Computed values

Ba3SiO5 (I4/mcm), Ti substituting for Si, 1 in 4; r2SCAN; theoretical largest energy gap near the Fermi level 3.670 eV; theoretical energy gap between occupied and unoccupied states 3.670 eV
monoclinic SnGeSiN₄ (Pm), neutral missing Sn atom (site 1 of 2), simulation box of 28 atoms; r2SCANh; theoretical largest energy gap near the Fermi level 0.344 eV; theoretical energy gap between occupied and unoccupied states 0.283 eV; net spin magnetization integrated over the cell 4 μ_B; maximum local spin moment 0.790 μ_B
orthorhombic SnSrO₃ (Imma), N-for-O substitution (3-fold site), substituted fraction x = 1/24; HSE06@PBE; theoretical largest energy gap near the Fermi level 2.186 eV; theoretical energy gap between occupied and unoccupied states 2.186 eV; net spin magnetization integrated over the cell 1 μ_B; maximum local spin moment 0.275 μ_B; vs experimental value: undoped SnSrO3 (Pnma): band gap = 3.9 eV (powder, 295 K, UV-Vis-NIR reflectance)
WMoSe4 (P-6m2), As substituting for Se (next to 3 W), 1 in 16; PBEsol; theoretical largest energy gap near the Fermi level 0.457 eV; theoretical energy gap between occupied and unoccupied states 0.000 eV; vs experimental value: Mo0.5W0.5Se2 (monolayer, P63/mmc): optical gap = 1.63 eV (monolayer, 12 K, photoluminescence)
monoclinic SnGe₃O₈ (P2); rSCAN; theoretical largest energy gap near the Fermi level 2.361 eV; theoretical energy gap between occupied and unoccupied states 2.361 eV
trigonal GaIn₂P₃ (P3m1); PBE0; theoretical largest energy gap near the Fermi level 2.115 eV; theoretical energy gap between occupied and unoccupied states 2.115 eV
orthorhombic Sn₂HfSiO₈ (Cmm2), Al-for-Sn substitution (site 1 of 2), substituted fraction x = 1/8; PBEsol; theoretical largest energy gap near the Fermi level 2.229 eV; theoretical energy gap between occupied and unoccupied states 0.000 eV
In4P3As (Amm2), neutral P vacancy (site 1 of 2), 32-atom cell; LDA; theoretical largest energy gap near the Fermi level 0.263 eV; theoretical energy gap between occupied and unoccupied states 0.000 eV
wurtzite InN, Mg-for-In substitution, substituted fraction x = 1/18; mBJ; theoretical largest energy gap near the Fermi level 1.008 eV; theoretical energy gap between occupied and unoccupied states 0.000 eV; vs experimental value: undoped InN (P63mc): band gap = 0.7 eV (approximate)
trigonal SrBa₂O₃ (P-3m1), La-for-Ba substitution, 25% La doping; HSE06 (remark: doubtful: the moment doesn't fit the electron count, so bands are partly filled on this k-mesh); theoretical largest energy gap near the Fermi level 2.847 eV; theoretical energy gap between occupied and unoccupied states 0.000 eV; net spin magnetization integrated over the cell 0.503 μ_B; maximum local spin moment 0.045 μ_B
In2Ga3AlN6 (P3m1), neutral Al-on-In antisite (site 2 of 2), 36-atom cell; B3LYP; theoretical largest energy gap near the Fermi level 2.303 eV; theoretical energy gap between occupied and unoccupied states 2.303 eV
Rb2TeS (P3); HSEsol; theoretical largest energy gap near the Fermi level 1.810 eV; theoretical energy gap between occupied and unoccupied states 1.810 eV
trigonal MoWSeTe₃ (P-3m1), Bi-for-Te substitution (site 2 of 3), substituted fraction x = 1/18; revPBE; theoretical largest energy gap near the Fermi level 0.393 eV; theoretical energy gap between occupied and unoccupied states 0.000 eV
beta-Si₃N₄; PBE0@PBE; theoretical largest energy gap near the Fermi level 6.393 eV; theoretical energy gap between occupied and unoccupied states 6.393 eV; vs experimental value: Si3N4 (amorphous): band gap = 5.0 eV (approximate value)
InAl3O6 (Cm), N substituting for O (site 4 of 6), 5.56% N; WC; theoretical largest energy gap near the Fermi level 2.494 eV; theoretical energy gap between occupied and unoccupied states 0.282 eV
tetragonal Zn₂Mg₃O₅ (I4/mmm), In-for-Zn substitution, 25% In doping; PBEsol (remark: doubtful); theoretical largest energy gap near the Fermi level 0.724 eV
antifluorite K₂Se (Fm-3m), neutral native Se interstitial, simulation box of 24 atoms; HSE06@PBE; theoretical largest energy gap near the Fermi level 2.336 eV; theoretical energy gap between occupied and unoccupied states 2.336 eV
stishovite (SiO2) (P42/mnm), Bi substituting for Si, 1 in 8; PBE; theoretical largest energy gap near the Fermi level 2.027 eV; theoretical energy gap between occupied and unoccupied states 0.000 eV; vs experimental value: undoped SiO2 (P42/mnm): optical gap = 8.75 eV (single crystal, 290 K, optical absorption threshold)
rhombohedral Cd₂GeSiO₆ (R3); WC; theoretical largest energy gap near the Fermi level 2.008 eV; theoretical energy gap between occupied and unoccupied states 2.008 eV
tetragonal SiC₇ (P-42m), As-for-Si substitution, (001)-oriented, in-plane biaxial strain of -1%, 1 of 4 sites doped; GFN1-xTB (tight binding); theoretical largest energy gap near the Fermi level 3.474 eV; theoretical energy gap between occupied and unoccupied states 0.000 eV
trigonal InGaCu₂O₄ (P-3m1); r2SCAN; theoretical largest energy gap near the Fermi level 0.805 eV; theoretical energy gap between occupied and unoccupied states 0.805 eV
monoclinic Ta₂YLuO₈ (P2), neutral missing Ta atom (site 2 of 2), simulation box of 24 atoms; PBE; theoretical largest energy gap near the Fermi level 2.525 eV; theoretical energy gap between occupied and unoccupied states 0.242 eV
rhombohedral MgGeN₂ (R3m), neutral native N interstitial, simulation box of 28 atoms; PBE; theoretical largest energy gap near the Fermi level 0.254 eV; theoretical energy gap between occupied and unoccupied states 0.252 eV; vs experimental value: MgGeN2 (Pna21): band gap = 4.28 eV (film, optical transmittance)
trigonal Ge₃N₄ (P31c); PBE; theoretical largest energy gap near the Fermi level 2.117 eV; theoretical energy gap between occupied and unoccupied states 2.117 eV